Simulation summary

TbAgZn [Pnma] by PBE => cell volume per atom 21.2 Å3/atom
rock-salt barium monoselenide [Fm-3m] by r2SCAN+rVV10 => cell volume per atom 36.1 Å3/atom; vs lab value: volume = 35.94 Å³/atom (diffraction)
MnSn3S4 [Pmn21] by r²SCAN => cell volume per atom 25.2 Å3/atom
LiV2O4 [P21212] by r2SCAN+U => cell volume per atom 9.2 Å3/atom; vs lab value: LiV2O4 (Fd-3m): volume = 10.00 Å³/atom (295 K, diffraction)
KNi2O4 [Pmmn] by r2SCAN+rVV10 => cell volume per atom 12.3 Å3/atom
PbYCl5 [P-1] by r2SCAN+rVV10 => cell volume per atom 25.1 Å3/atom
half-Heusler lithium zinc phosphide by HSE06 => cell volume per atom 15.7 Å3/atom; vs lab value: volume = 16.08 Å³/atom (diffraction)
HgVF6 [P-1] by r2SCAN+rVV10 => cell volume per atom 13.3 Å3/atom
perovskite cupric selenite [Pnma] by r²SCAN => cell volume per atom 11.8 Å3/atom; vs lab value: CuSeO3 (P-1): volume = 13.20 Å³/atom (diffraction)
Cs2Mn4S5 [C2/m] by PBE => cell volume per atom 26.2 Å3/atom
WOsB2 [Pmc21] by r²SCAN => cell volume per atom 10.1 Å3/atom
Cr2TiO6 [Fddd] by PBE => cell volume per atom 10.9 Å3/atom